Computed values

When AgInO2 (R-3m) is measured, the optical gap is 2.1 eV (from a Tauc plot, at an unstated temperature, by diffuse reflectance, on a powder).
Task: estimate the PBEsol result for AgInO2 (P3m1).
Answer: calculated bandgap energy 0.00 eV

Task: estimate the PBE+D3(BJ) result for SnGeSiN4 (Cm) (biaxial ε∥ = -1%, (001) plane).
Answer: calculated bandgap energy 1.28 eV

Q: What does GW (G0W0 from PBE) give for K2MgF4 (I4/mmm)?
A: The calculated bandgap energy is 10.49 eV.

Task: estimate the PBEsol result for Al3AsSb2 (P3m1) (biaxial ε∥ = -3%, (10-10) plane).
Answer: calculated bandgap energy 0.23 eV

Task: estimate the PBEsol result for EuSrVO4 (I4mm) (+2% uniaxial strain parallel to [100]).
Answer: calculated bandgap energy 0.00 eV

Q: What does mBJ give for SnTiO4 (I4_1/amd)?
A: The calculated bandgap energy is 3.98 eV.

Q: What does B3LYP give for CsLuScCAs (P4_2mc)?
A: The calculated bandgap energy is 1.74 eV.

In experiments on Si0.5Ge0.5 (alloy, amorphous), the optical gap is 1.43 eV (film, hydrogenated a-Si,Ge:H, about 50 at.% Ge, magnetron sputtered, Tauc plot).
Task: estimate the HSE06@PBE result for SiGe (P-6m2).
Answer: calculated bandgap energy 0.89 eV